First-principles data

Na2PtO2 (sodium platinum oxide) (Immm) | r2SCAN | volume 14 Å³ per atom [experiment: volume = 13.71 Å³/atom (diffraction)]
ZrSnO4 (Cmmm) | AM05 | volume 13 Å³ per atom